Simulation summary

Q: What does hybrid DFT (HSE06) give for K2SiCl6 (space group Fm-3m)?
A: The volume is 26.0 Å³ per atom.

Q: What does HSE06+D3 give for Al2S2Se3Zn2 (space group P-3m1, No. 164)?
A: The volume is 21.2 Å³ per atom.

Q: What does PET-OMAD-S (machine-learned potential) give for BrLaO2Pb (space group I4mm, No. 107)?
A: The volume is 21.3 Å³ per atom.

Q: What does MACE-MPA-0 (machine-learned potential) give for AgO2Pb (space group P4/mmm, No. 123)?
A: The volume is 15.8 Å³ per atom.

Task: estimate the DFT (r2SCAN) result for NbIr3 (space group Pm-3m) (+2% uniaxial strain along [111]).
Answer: volume 15.0 Å³ per atom
In experiments on unstrained NbIr3 (Pm-3m), the volume is 14.72 Å³/atom (diffraction).

Q: What does DFT-LDA give for wurtzite GaAs (space group P63mc) (-1.5% biaxial strain in the (11-20) plane)?
A: The volume is 21.9 Å³ per atom.
Experiment gives unstrained GaAs (F-43m) a volume of 22.59 Å³/atom (diffraction).

Task: estimate the DFT (r2SCAN) result for BaNiO4Sr2 (space group C2/c, No. 15) (at 7.5 GPa).
Answer: volume 15.3 Å³ per atom

Q: What does vdW-DF2 give for Ag4Mg2Sr (space group I4/mmm, No. 139)?
A: The volume is 23.4 Å³ per atom.

Task: estimate the DFT (r2SCAN) result for Mg2SeTe (space group I-42d) (+1.2% biaxial strain in the (001) plane).
Answer: volume 30.0 Å³ per atom

Q: What does DFT-LDA give for HfOZr (space group P3m1, No. 156)?
A: The volume is 14.9 Å³ per atom.

Q: What does PBEsol+D3 give for AsB2Sb (space group R3m, No. 160) (+0.8% (0001) biaxial strain)?
A: The volume is 15.7 Å³ per atom.

Task: estimate the SCAN+rVV10 result for Au2GaO6Sc (space group P2/m, No. 10).
Answer: volume 12.1 Å³ per atom

Task: estimate the DFT (r2SCAN) result for MgSc2Ir (space group Fm-3m).
Answer: volume 18.5 Å³ per atom

Task: estimate the PET-OMat-S (machine-learned potential) result for Pb2CaS3 (space group P-3m1).
Answer: volume 26.0 Å³ per atom

Task: estimate the PET-OMat-S (machine-learned potential) result for C2Ta2TiW (space group Pm, No. 6).
Answer: volume 13.3 Å³ per atom

Task: estimate the mBEEF result for AlCdInO4 (space group Imma, No. 74).
Answer: volume 12.2 Å³ per atom

Task: estimate the DFT (PBEsol) result for IrRbSe2 (space group R3m, No. 160).
Answer: volume 23.7 Å³ per atom

Q: What does DFT (PBEsol) give for magnesium indium selenide (MgIn2Se4) (space group I-42m, No. 121) (+0.8% (110) biaxial strain)?
A: The volume is 28.1 Å³ per atom.

Q: What does DFT (r2SCAN) give for K3F2Br (space group Immm) (+4.5% uniaxial strain along [100])?
A: The volume is 25.7 Å³ per atom.

Q: What does DFT (PBEsol) give for O2PrY (space group R-3m, No. 166)?
A: The volume is 19.0 Å³ per atom.

Q: What does hybrid DFT (HSE06) give for chromium disilicide (CrSi2) (space group P6_422, No. 181)?
A: The volume is 11.4 Å³ per atom.
In experiments on it, the volume is 12.02 Å³/atom (diffraction).

Task: estimate the DFT (PBEsol) result for CsNa2SbSe4 (space group I-42m).
Answer: volume 32.9 Å³ per atom

Task: estimate the hybrid DFT (HSE06) result for AuMnSb (space group P4/nmm, No. 129) (remark: not the ground state; doubtful).
Answer: volume 23.5 Å³ per atom
Measurements on AuMnSb (F-43m) find a volume of 21.58 Å³/atom (diffraction).

Q: What does hybrid DFT (HSE06) give for Li2Ga2Se3Te (space group C2)?
A: The volume is 24.9 Å³ per atom.

Task: estimate the DFT (r2SCAN) result for Bi2HfO6Sr (space group R3, No. 146).
Answer: volume 15.7 Å³ per atom

Q: What does CHGNet 0.3.0 (machine-learned potential) give for AuCu4Er (space group F-43m, No. 216) (-1.2% (001) biaxial strain)?
A: The volume is 14.8 Å³ per atom.

Task: estimate the DFT (PBEsol) result for Br2Cl2Cs2Pt (space group Pmm2, No. 25) (-1% (001) biaxial strain).
Answer: volume 37.6 Å³ per atom

Task: estimate the DFT (r2SCAN) result for MgSc2Pd3 (space group P4/mmm) (+2.4% uniaxial strain along [110]).
Answer: volume 17.4 Å³ per atom

Q: What does DFT (PBEsol) give for Ca2Cu4SeTe3 (space group Cm, No. 8) (at 6 GPa)?
A: The volume is 20.1 Å³ per atom.

Q: What does rVV10 give for Ta4Se3S5 (space group P3m1)?
A: The volume is 21.1 Å³ per atom.

Task: estimate the HISS+SOC result for B2Mo2V (space group P4/mbm, No. 127).
Answer: volume 10.5 Å³ per atom

Q: What does MACE-MPA-0 (machine-learned potential) give for seifertite (silica)?
A: The volume is 7.9 Å³ per atom.
Experiment gives SiO2 (P3221) a volume of 13.03 Å³/atom (diffraction).